DFT results

Within HSE06, Ba3In2O6 (I4/mmm) (+1% uniaxial strain along [110]) is found to have a calculated band gap of 2.07 eV. In experiments on unstrained Ba3In2O6 (tetragonal, I4/mmm), the band gap is 2.8 eV (powder). BaBiBrO2 (I4mm) was studied in r²SCAN, where its calculated lowest direct band-gap energy E_dir equals 2.790 eV. C2TaTi (P-6m2) was studied in PBEsol, where its E_form equals -0.15 eV per atom. Within BEEF-vdW, 2H-tungsten disulphide (+1.12% shear strain between [11-20] and [0001]) is found to have a calculated band gap of 1.36 eV. Experimentally, unstrained WS2 (P63/mmc) has a band gap of 1.35 eV (indirect, bulk). Mo2Ga (I4/mmm) was studied in r2SCAN-L, where its calculated band gap equals 0.00 eV. CaGaP (P4/nmm) was studied in r²SCAN (remark: without LO-TO splitting), where its highest Γ-point phonon frequency equals 382 cm⁻¹. TaNbVN3 (P3) was studied in SCAN+rVV10, where its density of states within about 0.4 eV of the Fermi energy equals 0.262 states/eV per atom. CsNiO2Rb (Cmcm) was studied in PBEsol+U, where its magnetic moment equals 0.40 Bohr magnetons per atom. Ti4TaAg3 (P4/mmm) was studied in r2SCAN+rVV10, where its density of states within about 0.2 eV of the Fermi energy equals 1.065 states/eV per atom. Cu2GeS3 (copper germanium sulphide) (Imm2) was studied in MACE-MPA-0 (machine-learned potential), where its mean atomic volume equals 18.7 Å^3/atom. Within PBEsol, Co4Ir (R-3m) (remark: without LO-TO splitting) is found to have a highest Γ-point phonon frequency of 282 cm⁻¹. AlSb2Ti6 (P-62m) was studied in r2SCAN+SOC, where its E_form equals -0.47 eV per atom.